{"formula": "In2Al2P3Sb", "sg": "R3m", "case": "+2% biaxial strain in the (11-20) plane, other dimensions held", "xc": "PBEsol", "E(ε) − E(0) [meV per atom]": 9.513, "average in-plane normal stress (+ tensile, − compressive) [GPa]": 2.932}
{"formula": "Ba2ScSbO6", "sg": "Fm-3m", "case": "+1.5% biaxial strain in the (001) plane", "xc": "HSE06", "calculated electronic band gap [eV]": 5.08, "lab value": "unstrained Ba2ScSbO6 (Fm-3m): band gap 4.2 eV (powder, diffuse reflectance)"}
{"formula": "AgAuN4Te2", "sg": "P-1", "case": "uniaxial [010] strain of +1.5%, laterally clamped", "xc": "rVV10", "lowest zone-center optical phonon frequency (negative if imaginary) [cm⁻¹]": 38.77}
{"formula": "B1 indium mononitride", "case": "+3% [110] uniaxial strain", "xc": "PBEsol", "remark": "without LO-TO splitting", "ω_max(Γ) [cm⁻¹]": 323, "lab value": "InN (F-43m): highest zone-centre phonon 457 cm⁻¹ (film, Raman scattering)"}
{"formula": "Lu2BiAsO8", "sg": "C2", "xc": "PBEsol", "bulk elastic modulus [GPa]": 153}
{"formula": "ZnInAlTe4", "sg": "I-4", "xc": "SCAN", "remark": "doubtful: it includes the strain energy of another functional's geometry", "enthalpy of formation [eV atom⁻¹]": -0.47}
{"formula": "W2Ti2CuAl3", "sg": "P4mm", "xc": "PBEsol", "cell volume per atom [Å^3/atom]": 14.9}
{"formula": "Al4SbP3", "sg": "P2_1", "xc": "HSE06", "remark": "without LO-TO splitting", "ω_max(Γ) [cm⁻¹]": 436}
{"formula": "CaSb2ZrO6", "sg": "R3", "xc": "r²SCAN", "remark": "doubtful", "harmonic average of the effective mass of holes over crystal directions [m_0]": 2.407, "Voigt–Reuss–Hill shear modulus [GPa]": 23.58, "Hill-averaged Young's modulus [GPa]": 63.01, "single-crystal elastic constant C11 [GPa]": 135.8, "single-crystal elastic constant C12 [GPa]": 80.04}
{"formula": "Ba2Cu2HfSe3S2", "sg": "C2/m", "xc": "r²SCAN", "cell volume per atom [Å^3/atom]": 24.0}
{"formula": "Hg2GeTe4", "sg": "I-4", "xc": "PBEsol", "cell volume per atom [Å^3/atom]": 31.8}
{"formula": "LaHgSi", "sg": "I4_1md", "xc": "PBEsol", "single-crystal elastic constant C33 [GPa]": 170.4, "single-crystal elastic constant C44 [GPa]": 49.79, "Hill-averaged Poisson ratio": 0.254, "polycrystalline longitudinal sound velocity [km/s]": 4.203, "transverse sound velocity v_t of the polycrystalline aggregate [km/s]": 2.414, "elastic Debye temperature θ_D [K]": 276.6}
{"formula": "Tl6Si5", "sg": "R-3c", "xc": "HSE06", "Voigt–Reuss–Hill shear modulus [GPa]": 25.89, "Hill-averaged Young's modulus [GPa]": 65.82, "single-crystal elastic constant C11 [GPa]": 78.77, "single-crystal elastic constant C12 [GPa]": 30.28, "single-crystal elastic constant C13 [GPa]": 30.67, "single-crystal elastic constant C33 [GPa]": 91.63}
{"formula": "KNaAg2Se2", "sg": "P-3m1", "xc": "LMBJ", "harmonic average of the effective mass of holes over crystal directions [m_0]": 0.337}
{"formula": "EuAgSn3", "sg": "I4mm", "xc": "PBEsol", "calculated electronic band gap [eV]": 0.00}
{"formula": "HfSnS2Te2", "sg": "P3m1", "xc": "MS-B86bl", "remark": "doubtful: it includes the strain energy of another functional's geometry", "enthalpy of formation [eV atom⁻¹]": -0.63}
{"formula": "Ba2ScAsS3O3", "sg": "Fmm2", "xc": "SCAN", "remark": "doubtful: it includes the strain energy of another functional's geometry", "mixing energy relative to Ba2ScAsO6 and Ba2ScAsS6 in the Fm-3m structure [meV per atom]": 164.3}
{"formula": "NiTi", "sg": "P21/m", "xc": "PBEsol", "N(E) within ~0.2 eV of E_F [states/eV per atom]": 0.690, "mean Fermi speed [10⁵ m/s]": 2.093}
{"formula": "Pt4Si5Ge3", "sg": "P-43m", "xc": "PBEsol", "calculated electronic band gap [eV]": 0.00}
{"formula": "Sc5YO9", "sg": "P3m1", "xc": "r²SCAN+rVV10", "enthalpy of formation [eV atom⁻¹]": -3.80}
{"formula": "InGaPoSe2", "sg": "Cc", "xc": "PBEsol", "D_calc [g/cm3]": 5.862, "⟨d_NN⟩ [Å]": 2.516, "lattice parameter a [Å]": 10.74, "cell length b [Å]": 10.71, "lattice parameter c [Å]": 7.381, "conventional-cell β [degrees]": 132.6}
{"formula": "Cs3TlF4", "sg": "R3m", "xc": "HSE06+BSE", "binding energy E_b of the lowest-energy direct exciton [eV]": 1.485, "energy of the first bright exciton [eV]": 4.357, "refractive index at 589 nm including excitonic effects": 1.778}
{"formula": "HfTi2Sn", "sg": "Pmmm", "xc": "HSE06", "calculated electronic band gap [eV]": 0.00}
{"formula": "Au3Tl2InO6", "sg": "C2/m", "xc": "MACE-MPA-0 (machine-learned potential)", "remark": "without LO-TO splitting", "ω_max(Γ) [cm⁻¹]": 509}